## F12Li2V5 in R-3
DFT (PBE) results
V/N: 11.9 Å³ per atom

## ClN7O25Zn4 in P3
r2SCAN+rVV10 results
V/N: 13.0 Å³ per atom

## GeLi2Zn in Pmmn
r2SCAN meta-GGA results
V/N: 14.7 Å³ per atom
lab value: GeLi2Zn (F-43m): volume 14.28 Å³/atom (diffraction)

## F6LiV in R-3
r2SCAN+U results
V/N: 12.0 Å³ per atom

## F2MoO2 in Fmm2
r2SCAN meta-GGA results
V/N: 13.2 Å³ per atom

## Rb2CuAuSe2 in P2/m
r2SCAN meta-GGA results
V/N: 31.0 Å³ per atom

## CsKLaNbO5 in P4/nmm
r2SCAN meta-GGA results
V/N: 17.8 Å³ per atom

## CuS in P63/mmc
DFT (PBE) results
V/N: 15.0 Å³ per atom
lab value: CuS (Cmcm): volume 16.71 Å³/atom (8 K, diffraction)